Simulation summary

GaSe [I4/mcm], +2.4% uniaxial strain along [110]
functional: DFT (LDA)
volume: 21.6 Å3/atom
lab value: unstrained GaSe (P63/mmc): volume 24.24 Å³/atom (diffraction)

TaNi3 [Pmmn], -1.2% uniaxial strain along [010]
functional: EAM (force field)
volume: 11.9 Å3/atom
lab value: unstrained TaNi3 (Pmmn): volume 12.34 Å³/atom (diffraction)

SnPbZr2O6 [Pmm2], +1.5% uniaxial strain along [010]
functional: SevenNet-l3i5 (machine-learned potential)
volume: 15.2 Å3/atom

TaSiCSn [Pmm2]
functional: PET-MAD-S 1.6 (machine-learned potential)
volume: 16.8 Å3/atom

ordered Cd₀.₅Zn₀.₅Se [P3m1]
functional: DFT-PBEsol
volume: 25.1 Å3/atom

CoFeNiPd [Pmm2]
functional: EAM (force field)
volume: 12.3 Å3/atom

CoGa₃Tb₈ [P6₃mc]
functional: DFT-PBE
volume: 25.5 Å3/atom

ordered Hf₀.₂₅Ti₀.₇₅O₂ [P2], -1% uniaxial strain along [001]
functional: DFT-PBEsol
volume: 10.6 Å3/atom

ordered Hf₀.₅Ti₀.₅Cl₄ [P2], -1.5% uniaxial strain along [001]
functional: optB88-vdW
volume: 25.5 Å3/atom

O₃SiZn [Imm2], started as Cm
functional: DFT-r2SCAN
volume: 8.7 Å3/atom
lab value: O3SiZn (C2/c): volume 11.05 Å³/atom (diffraction)

ordered Ge₀.₅Si₁.₅C₃ [Cm], +2.4% biaxial strain in the (010) plane
functional: DFT-PBE
volume: 10.3 Å3/atom

Ag₃Li₃Sn₂ [Pmm2], -2% biaxial strain in the (001) plane
functional: DFT-PBE
volume: 18.0 Å3/atom

CsCl-type AuCs, -1.2% uniaxial strain along [001]
functional: SevenNet-l3i5+D3(BJ) (machine-learned potential)
volume: 38.3 Å3/atom
lab value: unstrained AuCs (Pm-3m): volume 38.71 Å³/atom (diffraction)

AlGaNP [P3m1], +1.6% biaxial strain in the (0001) plane
functional: PBE+D3(BJ)
volume: 15.6 Å3/atom

TiCoSi [P-62m], -2% uniaxial strain along [1-100]
functional: MACE-MPA-0 (machine-learned potential)
volume: 12.9 Å3/atom

ordered MgS₀.₂Te₀.₈ [I4/mmm]
functional: DFT-PBE
volume: 25.1 Å3/atom